Q: What does DFT-PBEsol give for Sn$_3$C$_2$Ge (space group Imm2, #44)?
A: The ρ$_{calc}$ is 6.477 g cm⁻³, the nearest-neighbor distance averaged over all atoms is 2.259 Å, the cell length a is 3.755 Å, the lattice parameter b is 11.43 Å, the c-axis length is 5.411 Å and the average distance from the Sn site to the atoms in its nearest-neighbour shell is 2.221 Å.

Task: estimate the DFT-PBEsol result for Cd$_2$SbCl (space group P3m1, #156).
Answer: lowest optical-branch frequency at the BZ center (negative for an imaginary mode) 45.38 cm⁻¹

Q: What does r2SCAN+rVV10 give for B2 AgMg (P = 6 GPa)?
A: The electronic DOS in a window of about ±0.2 eV centered on the Fermi energy is 0.249 states/eV per atom and the average electron speed at the Fermi level is 13.99 10⁵ m/s.

Task: estimate the LAK result for TaSiC$_2$ (space group P6$_3$mc, #186).
Answer: electronic DOS in a window of about ±0.2 eV centered on the Fermi energy 0.302 states/eV per atom

Task: estimate the DFT-PBEsol result for Ca$_3$GeS (space group Imma, #74) (uniaxial [010] strain of -1.5%).
Answer: volume 27.3 Å³/atom

Task: estimate the DFT-PBEsol result for NbTe$_4$ (space group P4/mcc, #124).
Answer: formation energy per atom -0.34 eV per atom

Q: What does optB88-vdW give for GaP (space group I4mm, #107) (P = 1.5 GPa) (remark: without LO-TO splitting)?
A: The highest Γ-point phonon frequency is 307 cm⁻¹.
Experiment gives GaP (zinc blende, F-43m) at ambient pressure a highest zone-centre phonon of 367 cm⁻¹ (Raman spectroscopy).

Q: What does HSE06@PBE give for GaB$_2$N$_2$P (space group P3m1, #156) (P = 4 GPa)?
A: The calculated minimum direct energy gap is 1.754 eV.

Task: estimate the DFT-PBE result for TiZrGe$_2$Si$_2$ (space group F222, #22).
Answer: volume 16.4 Å³/atom

Q: What does DFT-PBE give for Si5Ge2Sn3 (space group R3m) (-4.5% biaxial strain in the (0001) plane, other dimensions held) (remark: doubtful)?
A: The electronic DOS in a window of about ±0.2 eV centered on the Fermi energy is 0.211 states/eV per atom.

Task: estimate the DFT-r2SCAN result for ScGaP2O8 (space group P-4).
Answer: electron effective mass m* 0.67 mₑ

Task: estimate the DFT-PBE result for δ-NbN.
Answer: electronic DOS in a window of about ±0.2 eV centered on the Fermi energy 0.457 states/eV per atom and average electron speed at the Fermi level 8.642 10⁵ m/s

Task: estimate the PET-OMAD-S (machine-learned potential) result for ZrTi3Si3Ge (space group Pm) (remark: without LO-TO splitting).
Answer: highest Γ-point phonon frequency 437 cm⁻¹

Task: estimate the r2SCAN+D3(BJ) result for NbZr3O8 (space group Pmm2) (remark: doubtful).
Answer: electronic DOS in a window of about ±0.4 eV centered on the Fermi energy 0.294 states/eV per atom

Q: What does SCAN give for Mg4Zn3O7 (space group R3m) (remark: doubtful: it includes the strain energy of another functional's geometry)?
A: The ΔE relative to the R$\bar{3}$m ordered structure (43% unlike pairs) is 0.957 meV atom⁻¹.

Task: estimate the PET-MAD-S 1.6 (machine-learned potential) result for PtRhNb$_6$ (space group P4/mmm, #123).
Answer: formation energy per atom -0.17 eV per atom